{"formula": "Ca2Pd6Ga", "sg": "C2/m", "case": "+2% uniaxial strain along [100], other dimensions held", "xc": "r²SCAN+rVV10", "average DOS within approximately ±0.2 eV of the Fermi level [states/eV per atom]": 0.325}
{"formula": "Ta5W3", "sg": "P4/mmm", "case": "-0.8% uniaxial strain along [001]", "xc": "EAM (force field)", "energy relative to the unstrained structure [meV/atom]": 0.688, "uniaxial normal stress (compression negative) [GPa]": -1.605}
{"formula": "LuCu2Al3", "sg": "P6/mmm", "xc": "PBEsol", "atomic volume [Å³/atom]": 15.8}
{"formula": "C7H6N2", "sg": "P21", "xc": "r²SCAN", "remark": "doubtful", "harmonic average of the effective mass of holes over crystal directions [mₑ]": 7.078}
{"formula": "COTe", "sg": "R3m", "xc": "PET-MAD-S 1.6+D3(BJ) (machine-learned potential)", "atomic volume [Å³/atom]": 27.9}
{"formula": "Ti6C5O", "sg": "C2/m", "xc": "PBEsol", "formation enthalpy [eV/atom]": -1.28}
{"formula": "Sn4GeSi3", "sg": "Cm", "xc": "r²SCAN", "formation enthalpy [eV/atom]": 0.14}
{"formula": "orthorhombic FeSi2", "case": "-3% biaxial strain in the (100) plane", "measured": "unstrained FeSi2 (Cmce): volume = 12.54 Å³/atom (diffraction)", "xc": "PBEsol0", "atomic volume [Å³/atom]": 11.3}